crystal & symmetry & case & functional & remark & result & measured \\
\hline
ilmenite-type LiNbO3 & R-3 & - & B3LYP+D3(BJ)-ATM & - & calculated energy gap 5.8 eV & LiNbO3 (R3c): optical gap = 3.81 eV (powder, direct allowed Tauc fit, UV-Visible Tauc plot) \\
NbWS$_{2}$Se$_{2}$ & P-6m2 & neutral tungsten vacancy ($\mathrm{V_{W}}$), supercell size: 24 atoms & GFN1-xTB (tight binding) & - & density of electronic states g(E) within roughly 0.4 eV on either side of the Fermi level 0.837 states/eV per atom & - \\
CO2 & P3121 & (0001) surface, 4.6 Å film & DFT (r2SCAN) & - & ionization potential (IP) 9.7 eV & - \\
BaSrTiSnO6 & F-43m & - & LDA (VWN) & doubtful & m$_{e}$* 2.79 m_e & - \\
PtNiCu$_{2}$ & C2/m & (010) facet, 6.6 Å thick film & EAM (force field) & - & γ$_{surf}$ 2.4 J m⁻² & - \\
HfSSe & C2/m & free-standing 2D crystal, 2 monolayers & DFT (PBE) & - & E$_{vac}$ − E$_{CBM}$ 5.2 eV & - \\
Ta$_{2}$Nb$_{2}$P$_{3}$N & C2 & - & PET-MAD-S 1.6 (machine-learned potential) & - & bulk modulus K 204 GPa & - \\
ScCu2GaO4 & P-3m1 & - & MACE-MPA-0 (machine-learned potential) & - & enthalpy of formation -2.0 eV atom⁻¹ & - \\
bunsenite (nickelous oxide) & - & - & RPBE & not the ground state & density of electronic states g(E) within roughly 0.2 eV on either side of the Fermi level 0.403 states/eV per atom; average v$_{F}$ 2.586 10⁵ m/s; spin polarisation in the vicinity of the Fermi level 15.69 %; maximum local spin moment 1.543 Bohr magnetons & ordered moment = 1.77 μB (rocksalt (cubic), antiferromagnetic, for Ni) \\
ε-AuSn$_{2}$ & - & substitutional antimony impurity at the tin site ($\mathrm{Sb_{Sn}}$) (site 1 of 2), 1 of 16 replaced & DFT (r2SCAN) & doubtful: the average over energy may be far from the value at the Fermi level itself, and can even change the other way & density of electronic states g(E) within roughly 0.4 eV on either side of the Fermi level 0.305 states/eV per atom & - \\
Hf3Zr2N5 & C2/m & neutral N vacancy (site 3 of 3), 30-atom cell, from the pure elements & DFT (r2SCAN) & doubtful & formation enthalpy 3.9 eV & - \\
TaReS$_{4}$ & Pm & - & PET-OMat-S+D3(BJ) (machine-learned potential) & - & bulk modulus K 65 GPa & - \\